TiAl (space group P-6m2), (11-20) surface, 4.3 Å film
functional: DFT-PBEsol
D(E) averaged from about 0.2 eV below to about 0.2 eV above EF: 1.177 states/eV per atom

cubic Ru2TaSc (space group Fm-3m), (1 1 0) face, t_film = 6.7 Å
functional: DFT (LDA)
remark: doubtful
density of states at the Fermi energy: 0.987 states/eV per atom

trigonal Tl9ScY2 (space group P-3m1)
functional: MACE-MPA-0 (machine-learned potential)
elastic stiffness c44: 15.88 GPa
highest Gamma-point phonon wavenumber of the calculated cell: 112.4 cm⁻¹

BVS4 (space group I-4), (100) surface, 5.0 Å film
functional: DFT-PBEsol
calculated direct band gap: 0.427 eV

rock-salt NaF (space group Fm-3m), (001) surface, 11.6 Å film
functional: SCAN
calculated direct band gap: 6.576 eV
expt.: bulk NaF (Fm-3m): band gap 11.5 eV (approximate value)

monoclinic BiSb3Te6 (space group Pm), freestanding sheet, 1 ML
functional: PBE+D3(BJ)
remark: doubtful
orientationally averaged effective hole mass (harmonic average): 0.271 m_0

orthorhombic NbTi2N3 (space group Immm), (0 0 1) face, t_film = 13.7 Å
functional: DFT-PBE
specific surface energy: 2.4 J/m²

orthorhombic VZrSi2 (space group Pmn2_1), (1 0 0) face, t_film = 7.3 Å
functional: DFT (LDA)
WF: 4.2 eV

tetragonal GaTh2 (space group I4/mcm)
functional: DFT-PBEsol
volume per atom: 26 Å^3/atom
expt.: volume 27.75 Å³/atom (diffraction)

trigonal In3SbBi2 (space group P3m1)
functional: revPBE
elastic stiffness c33: 56.83 GPa
elastic stiffness c44: 13.47 GPa

Cu, (111) film, about 8 Å thick
functional: DFT-PBE
D(E) averaged from about 0.2 eV below to about 0.2 eV above EF: 0.342 states/eV per atom

tetragonal Sb2Ga2YN5 (space group I-4m2)
functional: r2SCAN+SOC
D(E) averaged from about 0.4 eV below to about 0.4 eV above EF: 0.284 states/eV per atom

rhombohedral MoV3O6 (space group R3)
functional: PBE+D2
remark: doubtful: it includes the strain energy of another functional's geometry
formation enthalpy: -2.2 eV/atom

rhombohedral RuLaSr2O6 (space group R-3), point defect La_Sr×, 30-atom host supercell
functional: DFT-HSE06
remark: not the ground state; doubtful: the step to a band edge, which was taken from another method's bands, may not hold here
calculated ε(lowest unoccupied) − ε(highest occupied): 0.000 eV

trigonal NiCo2Si6 (space group P-3m1), point defect V_Co×, 36-atom host supercell
functional: DFT-PBEsol
mean outward displacement of first-shell atoms from the defect site: -0.054 angstrom
greatest distance moved by any host atom: 0.167 angstrom

willemite-II silicon nitride (space group I-43d), point defect O_N, 1-in-16 replacement
functional: RPBE
remark: doubtful: it includes the strain energy of another functional's geometry
ΔE_sub: 1.2 eV

ScInN2 (space group R-3m)
functional: DFT-PBE
volume per atom: 12 Å^3/atom

tetragonal FeLiP (space group P4/nmm), (1 0 0) face, t_film = 9.2 Å
functional: DFT-PBE
remark: doubtful
D(E) averaged from about 0.2 eV below to about 0.2 eV above EF: 0.667 states/eV per atom

orthorhombic AgLi2Cl3 (space group Immm), (0 1 0) face, t_film = 13.1 Å
functional: revPBE
E_vac − E_CBM: 2.5 eV

Ge5Si (space group P3m1)
functional: DFT-PBEsol
remark: doubtful: the gap is so narrow that the bands may be crossed or inverted
calculated direct band gap: 0.021 eV

monoclinic Ti5HfN6 (space group C2/m), (1 0 0) face, t_film = 19.4 Å
functional: DFT-PBE
calculated band gap: 0.0 eV

fluorite cadmium(II) fluoride (space group Fm-3m)
functional: DFT-r2SCAN
formation enthalpy: -2.5 eV/atom
expt.: formation enthalpy -698.7 kJ/mol, or -2.4139 eV/atom (298 K)

trigonal SnInAuPd2 (space group P3m1), point defect Fe_Pd (next to 3 Au, 2 In, 3 Pd and 3 Sn), 1-in-12 replacement
functional: WC
D(E) averaged from about 0.4 eV below to about 0.4 eV above EF: 0.470 states/eV per atom
spin polarization near the Fermi level: -12.75 %
highest spin magnetic moment among all atomic sites: 2.378 μB

trigonal Zn5CdSe6 (space group P3m1)
functional: SevenNet-0 (machine-learned potential)
formation enthalpy: -0.7 eV/atom

tetragonal SnZrO4 (space group I4_1/a)
functional: RPBE
remark: doubtful: it includes the strain energy of another functional's geometry
ΔH_mix relative to SnO2 (P42/nmc) and ZrO2 (P42/nmc): -15.32 meV per atom

tetragonal HgNa2O2 (space group I4/mmm), (1 0 0) face, t_film = 6.9 Å
functional: DFT-PBE
VBM depth below vacuum: 3.2 eV

Pb2ZrHfO6 (space group I4/m)
functional: DFT-PBEsol
formation enthalpy: -2.6 eV/atom

SnGeO4 (space group Cmmm), (100) surface, 9.7 Å film
functional: DFT-HSE06
calculated direct band gap: 2.074 eV

ordered Zr0.5Ti0.5Te2, freestanding sheet
functional: SevenNet-0 (machine-learned potential)
formation enthalpy: -0.8 eV/atom

Ge3SSeTe (space group Cm), (010) surface, 6.0 Å film
functional: DFT-PBE
E_vac − E_CBM: 4.2 eV

orthorhombic ordered W0.5Mo0.5O3 (space group Pmc2_1), freestanding sheet, number of layers: 2
functional: HSE06@PBE
calculated band gap: 2.2 eV

tetragonal Co2YGe2 (space group I4/mmm)
functional: DFT-r2SCAN
remark: doubtful: the average over energy may be far from the value at the Fermi level itself, and can even change the other way
D(E) averaged from about 0.4 eV below to about 0.4 eV above EF: 0.561 states/eV per atom